Calculated properties

r2SCAN+SOC run on tetragonal HgZnGe2Bi4 (#82) finished: calculated E_g = 0.00 eV
r2SCAN+rVV10 run on A15 V3Sn, uniaxially strained by -1.5% along [110], zero transverse strain finished: density of states within about 0.2 eV of the Fermi energy = 1.386 states/eV per atom, strain energy = 2.547 meV/atom, longitudinal stress in uniaxial tension (+) or compression (−) = -3.453 GPa
r²SCAN run on Li2PbSnCl6 (R3) finished: CBM effective mass = 1.19 mₑ
PET-OMAD-S+D3(BJ) (machine-learned potential) run on alpha-bismuth selenide, -3% [0001] uniaxial strain (remark: without LO-TO splitting) finished: highest Γ-point phonon frequency = 183 cm-1 [experimental value: unstrained Bi2Se3 (R-3m): highest zone-centre phonon = 174.5 cm⁻¹ (single crystal, Raman scattering)]